Within r²SCAN shifted to the HSE06 gap, PbTiO3 in Cc is found to have a RI (long-wavelength limit) of 2.31, an electronic part of the relative permittivity (ε_el) of 5.34, a 589 nm refractive index of 2.42, a zero-frequency electronic birefringence Δn(0) of 0.132, an optical anisotropy Δn (589 nm) of 0.156 and a constringence of 16. Experimentally, PbTiO3 (P4mm) has a refractive index of 2.668 (ceramic, at 633 nm, 300 K, ellipsometry) and an electronic permittivity of 6.25.
ordered Cd0.5Zn0.5S in Pmn2_1 was studied in r²SCAN shifted to the HSE06 gap, where its RI (long-wavelength limit) equals 2.29, its electronic part of the relative permittivity (ε_el) equals 5.24, its 589 nm refractive index equals 2.41, its zero-frequency electronic birefringence Δn(0) equals 0.031, its optical anisotropy Δn (589 nm) equals 0.031 and its photon energy hν at the 1 per micron onset of direct absorption equals 2.71 eV.